compound; space group; case; method; calculated band gap [eV]; experiment
YLaN2; R-3m; -; HSE06@PBE; 1.08; -
ordered ZnS0.6Se0.2Te0.2; Imm2; -1% biaxial strain in the (001) plane; LAK; 1.69; -
GaBP2; P-4m2; -; HSE06; 1.02; -
potassium nitrate phase IV; -; +2% biaxial strain in the (001) plane; HSE06@PBE; 5.04; -
MoSSe; P-6m2; -; SCAN; 0.69; MoSSe (P3m1): band gap 1.96 eV (film, 1 layer, 13 K, scanning tunnelling spectroscopy)
TaTi3Zn2Si2; Cmme; -; PBEsol; 0.00; -
Pt2SrPbO6; P-6m2; -; WC; 0.94; -
2H-Si0.5Ge0.5; -; -; HSEsol; 0.92; Si0.5Ge0.5 (alloy, amorphous): optical gap 1.45 eV (film, hydrogenated a-Si,Ge:H, about 50 at.% Ge, glow discharge, Tauc plot)
ordered W0.5Mo0.5SeTe; P-6m2; -1% uniaxial strain along [11-20]; HSE06@PBE; 1.10; -
lithium metasilicate (Li2SiO3); Cmc2_1; -; HSE06@PBE; 7.07; -
CsKPtF6; F-43m; +3% uniaxial strain along [111], other dimensions held; B3LYP; 5.12; -
Ge2SbGaTe5; P3m1; at 4 GPa; PBEsol; 0.00; -
Sn2GeSeTe2; P3m1; -; PBE0@PBE; 1.12; -
AlYN2; P4/mmm; -; AM05; 0.41; -
ordered Hf0.5Zr0.5O2; P-4m2; +1% uniaxial strain along [001]; r2SCAN; 4.84; -
ordered In0.5Al0.5Sb; R3m; -2% uniaxial strain along [0001]; PBE; 0.33; -
perovskite KTO; -; -; HSE06@PBE; 3.95; band gap 3.5 eV (powder, diffuse reflectance)
wurtzite aluminum nitride; -; +2.4% shear strain between [0001] and [11-20]; PW91; 4.04; unstrained AlN (wurtzite, P63mc): band gap 6.2 eV (298 K)
zinc-blende aluminum phosphide; F-43m; -1.2% biaxial strain in the (110) plane; GW (G₀W₀@PBE); 2.19; unstrained AlP (F-43m): band gap 2.42 eV (298 K)
W3S4Se2; -; atomically thin sheet; LDA (VWN); 1.72; -
bcc iron; -; -1.5% biaxial strain in the (001) plane; PBE; 0.00; unstrained Fe (Im-3m): band gap 0 eV (a metal, no gap)
wurtzite indium nitride; -; -2.25% biaxial strain in the (11-20) plane; PBE; 0.00; unstrained InN (P63mc): band gap 0.7 eV (approximate)
WTa3N4; Imm2; -; PBEsol; 0.00; -
Cd2SrAs2; P-3m1; on the lattice of SrCd2P2; HSE06; 1.28; -